First-principles data

RuNi$_{3}$Sn$_{4}$ (R3)
functional: DFT-PBE
theoretical band-gap energy: 0.00 eV

wurtzite AlN, +2.25% [0001]/[1$\bar{1}$00] shear strain
functional: MACE-MPA-0 (machine-learned potential)
E$_{strained}$ − E$_{unstrained}$: 1.710 meV/atom
σ$_{shear}$: 2.285 GPa

ordered In$_{0.25}$Al$_{0.75}$P (P3m1), +2% (11$\bar{2}$0) biaxial strain
functional: GFN1-xTB (tight binding)
E$_{strained}$ − E$_{unstrained}$: 7.390 meV/atom
mean biaxial stress (tension positive): 2.589 GPa

InBNAs (P$\bar{6}$m2)
functional: PBEsol+D3(BJ)
effective mass of electrons: 0.18 m_e

wurtzite AlAs (P63mc), on the lattice of GaAs
functional: DFT-PBE
hole effective mass (harmonic mean over directions): 0.261 m_e
G$_{VRH}$: 38.24 GPa
E$_{VRH}$: 95.33 GPa
elastic constant C$_{11}$: 118.9 GPa
elastic constant C$_{12}$: 40.57 GPa
measured: unstrained AlAs (F-43m): shear modulus = 42.4 GPa, Young's modulus = 116 GPa

Janus SnSSe, +0.75% (0001) biaxial strain
functional: PBE+D3(BJ)
theoretical E$_{g}$^dir: 1.046 eV

ordered Sr$_{0.5}$Ca$_{0.5}$RuO$_{3}$ (I$\bar{4}$2m), at 12 GPa
functional: DFT (LDA)
density of states within about 0.2 eV of the Fermi energy: 0.803 states/eV per atom
spin polarization ratio near the Fermi energy: -10.87 %
maximum spin magnetic moment on a single atom: 0.524 μB

ZrGeO4 (Cmmm)
functional: rigid-ion Morse (force field)
bulk elastic modulus: 275 GPa
measured: ZrGeO4 (I41/a): bulk modulus = 238 GPa (high-pressure angle-dispersive powder X-ray diffraction)